Simulation summary

| Compound | Space group | Case | Method | Remark | Highest Γ-point phonon frequency [cm^-1] | experiment |
|---|---|---|---|---|---|---|
| lanthanum ruthenium iron silicide La₂Ru₃Fe₃Si₄ | P2/m | - | GGA-PBEsol | without LO-TO splitting | 450 | - |
| indium titanium oxide InTiO₃ | Pm-3m | - | r²SCAN | without LO-TO splitting | 534 | - |
| CsBa₂AsCl₂ | P-6m2 | +0.75% uniaxial deformation along [11-20] | GGA-PBE | without LO-TO splitting | 160 | - |
| WZ aluminium arsenide | - | - | SCAN | without LO-TO splitting | 374 | AlAs (zinc blende, F-43m): highest zone-centre phonon = 363 cm⁻¹ (Raman) |
| Ga₃PAs₂ | Imm2 | - | GGA-PBE | without LO-TO splitting | 340 | - |
| yttrium indium aluminum nitride YInAlN₃ | P4mm | - | PET-OMat-S (machine-learned potential) | without LO-TO splitting | 767 | - |
| Ca₂Sc₂CAs₂ | P-6m2 | +2.4% uniaxial deformation along [0001] | r²SCAN | without LO-TO splitting | 391 | - |
| hafnium(IV) selenide | - | nanosheet, biaxially strained in plane by +4% | GGA-PBEsol | without LO-TO splitting | 206 | - |
| BaZnC₂O₆ | R-3m | - | MACE-MPA-0 (machine-learned potential) | without LO-TO splitting | 1363 | - |
| Co₂PCl | P-4m2 | - | PET-OMat-S (machine-learned potential) | without LO-TO splitting | 382 | - |
| HfSnSi₂O₈ | I-4m2 | - | SevenNet-l3i5 (machine-learned potential) | without LO-TO splitting | 968 | - |
| elpasolite caesium lithium yttrium chloride | Fm-3m | - | GGA-PBE | without LO-TO splitting | 266 | - |
| Mn-Ni compound Mn₂Ni | I4/mmm | - | PET-OMat-S (machine-learned potential) | not the ground state; without LO-TO splitting | 247 | - |
| cubic strontium titanium trioxide | - | uniaxially strained by -1.5% along [001], zero transverse strain | GGA-PBEsol | without LO-TO splitting | 570 | unstrained SrTiO3 (cubic perovskite, Pm-3m): highest zone-centre phonon = 546.1 cm⁻¹ (single crystal, 300 K, FTIR reflectivity) |
| YScN2 | P4/mmm | +3.6% shear strain between [001] and [110] | WC | without LO-TO splitting | 526 | - |
| Na-Ga compound NaGa₄ | I4/mmm | uniaxially strained by +1% along [001], zero transverse strain | GGA-PBEsol | without LO-TO splitting | 240 | - |